Calculated properties

* NaMnO2 (P2/c): RPBE largest local spin magnetic moment μ_spin 3.473 μB; vs experiment: NaMnO2 (C2/m): ordered moment = 2.92 μB (for Mn)
* low-temperature Mn4Al11, Ti substituting for Mn (site 1 of 2), 1 in 8: PET-OMat-S+D3(BJ) (machine-learned potential) substitution energy 0.3 eV
* MgZnO2(11-20) surface (P-6m2), 5.2 Å film: LDA valence band maximum below the vacuum level 5.3 eV
* AuCoAs2 (P-3m1): r2SCAN electronic density of states near the Fermi level (within about 0.2 eV) 0.674 states/eV per atom, average Fermi velocity 4.038 10⁵ m/s
* Ga5As4Sb(100) surface (Imm2), 6.1 Å film: PBE0@PBE valence band maximum below the vacuum level 5.6 eV
* BaSr3Sn4O12 (Pmm2): PBEsol mass per unit volume 6.549 g cm⁻³, average nearest-neighbor distance ⟨d_NN⟩ 2.157 Å, unit-cell edge length a 5.755 Å, b 8.104 Å, unit-cell edge length c 5.802 Å, average distance d_avg from Sr to the 5 nearest atoms 2.601 Å
* KH2N (P42/ncm), (100) surface, 9.9 Å film: PBEsol conduction band minimum below the vacuum level 1.6 eV
* PbSnO2 (P2_1/m), 2D form, 2 layers: HSE06@PBE calculated band gap 2.1 eV
* In4Al2PSb5 (P3m1), neutral Al-on-In antisite (site 1 of 4), 36-atom cell: PBEsol average nearest-neighbor outward relaxation at the defect site -0.131 Å, largest displacement magnitude among host-lattice atoms 0.133 Å
* In2GaAlO6 (P-6m2), neutral O vacancy (next to 3 Al), 30-atom cell, from the pure elements: PBE (remark: doubtful: it includes the strain energy of another functional's geometry) formation energy E_f 6.0 eV
* TiSnSSe3 (Pm): PBE+D3(BJ) average volume per atom 23 A^3/atom
* Sn6Ge3Si5 (P1), Mg substituting for Sn (site 5 of 6), 1 in 12: PBEsol electronic density of states near the Fermi level (within about 0.4 eV) 0.166 states/eV per atom
* NaSbO2(001) surface (C2/c), 8.7 Å film: vdW-DF-cx (remark: doubtful: it includes the strain energy of another functional's geometry) surface energy γ 0.6 J/m^2
* orthorhombic PtSi (Pnma), (001) surface, 11.8 Å film: PBEsol surface energy γ 1.7 J/m^2
* W4SeS7, neutral S vacancy (site 3 of 3) in a sheet, 36-atom cell: r2SCAN (remark: doubtful) valence band maximum below the vacuum level 5.8 eV
* MoCrC2 (P6_3/mmc), Hf substituting for Mo, 1 in 8: PBEsol electronic density of states near the Fermi level (within about 0.4 eV) 0.400 states/eV per atom
* InAl3As4 (Amm2), neutral As vacancy (next to 4 Al), 32-atom cell, from the pure elements: PBE formation energy E_f 4.3 eV
* SnGeSeTe (R3m): PET-MAD-S 1.6 (machine-learned potential) (remark: doubtful: it relaxed to a cell whose proportions differ from the given one's by over 8%; without LO-TO splitting) highest Γ-point phonon frequency 177 cm-1
* In3AlGa2N6(10-10) surface (P31m), 5.1 Å film: HSE06@PBE calculated band gap 1.6 eV
* Ag4WO4 (I4/mmm): PBE (remark: doubtful) reciprocal of the direction-averaged inverse hole effective mass 0.307 m_0
* InGaAlN3 (Cm), (010) surface, 9.8 Å film: LDA (remark: doubtful: it includes the strain energy of another functional's geometry) surface energy γ 2.0 J/m^2
* W2S3Se (P3m1), Br substituting for Se (site 1 of 2), 1 in 6: r2SCAN+D3(BJ) unit-cell edge length a 3.196 Å, unit-cell edge length c 25.19 Å, average nearest-neighbor distance at the 3-coordinate dopant site 2.655 Å, change in average atomic volume 0.038 %
* Ga2SeS (P-3m1), 2D form, 2 layers: r2SCAN+D3(BJ) valence band maximum below the vacuum level 5.9 eV
* C54-TiSi2, W substituting for Ti, 1 in 12: r2SCAN (remark: doubtful: it includes the strain energy of another functional's geometry) substitution energy 0.6 eV
* HfSTe, 2D form: PBE unit-cell edge length a 3.792 Å, average nearest-neighbor distance ⟨d_NN⟩ 2.668 Å, out-of-plane distance between the outermost atoms 3.217 Å, average distance d_avg from S to the 3 nearest atoms 2.549 Å
* HfZr3O8 (I-42m): r2SCAN (remark: doubtful) reciprocal of the direction-averaged inverse hole effective mass 1.562 m_0
* BaSr4Ta2Nb2O15 (P3m1): PBEsol average volume per atom 13 A^3/atom
* face-centered cubic Li: r2SCAN average volume per atom 21 A^3/atom; vs experiment: volume = 21.35 Å³/atom (diffraction)
* CdZnO2 (Cm), neutral Cd vacancy, under +3% of biaxial strain in the (10-10) plane (on the ordered crystal's own axes), 36-atom cell: r2SCANh net spin magnetisation per cell 2 μB, largest local spin magnetic moment μ_spin 0.465 μB
* rock-salt CaSe, Bi substituting for Ca, 1 in 16: PBEsol (remark: doubtful) net spin magnetisation per cell 0.148 μB, largest local spin magnetic moment μ_spin 0.002 μB
* PtS2 (P-3m1), 2D form, 1 layer: LDA+SOC valence band maximum below the vacuum level 6.5 eV
* TiRuTe(110) surface (F-43m), 4.3 Å film: PBEsol valence band maximum below the vacuum level 4.0 eV